Computed values

In the lab, unstrained LaCo5 (P6/mmm) shows an ordered moment of 1.76 μB (for Co, 293 K, time-of-flight neutron powder diffraction). Calculations on CaCu5-type LaCo5 in P6/mmm (-2% biaxial strain in the (0001) plane) with vdW-DF2 yield an average DOS within approximately ±0.2 eV of the Fermi level of 1.563 states/eV per atom, a spin polarization near the Fermi level of -81.05 % and a largest local spin magnetic moment μ_spin of 1.426 μB.
Calculations on Co2Al5 in C2/m (+0.8% biaxial strain in the (100) plane) with DFT (LDA) yield an average DOS within approximately ±0.2 eV of the Fermi level of 0.417 states/eV per atom, an elastic strain energy of 1.437 meV/atom and an average in-plane stress (σxx + σyy)/2 (tensile > 0) of 2.176 GPa.
Calculations on TiMoS3Te in P3m1 (lattice parameters set to ZrMoS3Te values) with PBE+D3(BJ) yield an average DOS within approximately ±0.2 eV of the Fermi level of 0.533 states/eV per atom.
Calculations on Ta2SnS6 in C2/m with DFT-PBEsol yield an average DOS within approximately ±0.2 eV of the Fermi level of 0.232 states/eV per atom.
Calculations on Ta2VN3 in P-6 with DFT (LDA) (remark: doubtful) yield an average DOS within approximately ±0.2 eV of the Fermi level of 0.186 states/eV per atom.
With rSCAN, we obtain for Li2AuGe in F-43m (+1.6% uniaxial strain along [001], other dimensions held) an average DOS within approximately ±0.2 eV of the Fermi level of 0.251 states/eV per atom and an average electron speed at the Fermi level of 9.938 10⁵ m/s.
With optB88-vdW, we obtain for W3GeSi5 in Cm (remark: doubtful) an average DOS within approximately ±0.2 eV of the Fermi level of 0.112 states/eV per atom.
With DFT-PBE, we obtain for Ni2P in P-62m (under uniaxial strain of -1.2% in the [0001] direction) an average DOS within approximately ±0.2 eV of the Fermi level of 0.631 states/eV per atom and a uniaxial tensile stress (negative in compression) of -1.279 GPa.
With TPSS, we obtain for NiSb2 in Pnnm an average DOS within approximately ±0.2 eV of the Fermi level of 0.409 states/eV per atom.
With DFT (LDA), we obtain for SnGe3 in P63mc (+1.5% uniaxial strain along [0001]) an average DOS within approximately ±0.2 eV of the Fermi level of 0.073 states/eV per atom, an elastic strain energy of 2.092 meV/atom and a uniaxial tensile stress (negative in compression) of 1.776 GPa.
Calculations on CoFe3B2 in Fmm2 with DFT-PBE yield an average DOS within approximately ±0.2 eV of the Fermi level of 0.751 states/eV per atom, a spin polarization near the Fermi level of -23.83 % and a largest local spin magnetic moment μ_spin of 2.007 μB.
Calculations on ordered NiS0.5Te0.5 in R3m with r2SCAN+rVV10 yield an average DOS within approximately ±0.2 eV of the Fermi level of 0.544 states/eV per atom and an average electron speed at the Fermi level of 5.434 10⁵ m/s.
Calculations on MnFeTe2 in P-3m1 (+1% (0001) biaxial strain) with DFT-PBEsol yield an average DOS within approximately ±0.2 eV of the Fermi level of 0.546 states/eV per atom, a spin polarization near the Fermi level of 17.44 %, a largest local spin magnetic moment μ_spin of 3.442 μB, an elastic strain energy of 1.702 meV/atom and an average in-plane stress (σxx + σyy)/2 (tensile > 0) of 1.584 GPa.
When SrRuO3 (Pnma) is measured, the ordered moment is 1.4 μB (for Ru, neutron powder diffraction). Calculations on tetragonal perovskite SrRuO3 in I4/mcm with DFT-PBEsol yield an average DOS within approximately ±0.2 eV of the Fermi level of 0.506 states/eV per atom, a spin polarization near the Fermi level of -22.87 % and a largest local spin magnetic moment μ_spin of 0.935 μB.
With SCAN, we obtain for Ti2CrN3 in P-3m1 (+4.5% [1-100]/[0001] shear strain) an average DOS within approximately ±0.2 eV of the Fermi level of 0.358 states/eV per atom, a spin polarization near the Fermi level of -1.08 % and a largest local spin magnetic moment μ_spin of 2.621 μB.
Calculations on TiNbN2 in R-3m with DFT-PBE yield an average DOS within approximately ±0.2 eV of the Fermi level of 0.431 states/eV per atom and an average electron speed at the Fermi level of 7.074 10⁵ m/s.
With DFT-PBE, we obtain for YAg2B2C in I4/mmm an average DOS within approximately ±0.2 eV of the Fermi level of 0.260 states/eV per atom.
With DFT (LDA), we obtain for ordered Sr0.5Ca0.5AlO3 in P4/mmm (under uniaxial strain of +1.5% in the [001] direction) an average DOS within approximately ±0.2 eV of the Fermi level of 0.644 states/eV per atom.
Calculations on ordered Ga0.75Al0.25P0.5Sb0.5 in P3m1 with optB88-vdW yield an average DOS within approximately ±0.2 eV of the Fermi level of 0.058 states/eV per atom.
With DFT-PBEsol, we obtain for NiW in Pmm2 (-1.5% (001) biaxial strain) an average DOS within approximately ±0.2 eV of the Fermi level of 0.902 states/eV per atom, an elastic strain energy of 7.718 meV/atom and an average in-plane stress (σxx + σyy)/2 (tensile > 0) of -6.030 GPa.
With DFT-r2SCAN, we obtain for simple cubic Se in Pm-3m an average DOS within approximately ±0.2 eV of the Fermi level of 0.468 states/eV per atom and an average electron speed at the Fermi level of 16.63 10⁵ m/s.
Calculations on WMoN2 in P3m1 with PW91 yield an average DOS within approximately ±0.2 eV of the Fermi level of 0.619 states/eV per atom.
With DFT-r2SCAN, we obtain for TiTaW2Mo4 in P4/mmm an average DOS within approximately ±0.2 eV of the Fermi level of 0.552 states/eV per atom.
With DFT-r2SCAN, we obtain for ordered Ta0.5Nb0.5As0.5P0.5 in Imm2 (+1% (100) biaxial strain) (remark: doubtful: the k-mesh, or the interpolation on it, may be too coarse) an average DOS within approximately ±0.2 eV of the Fermi level of 0.137 states/eV per atom.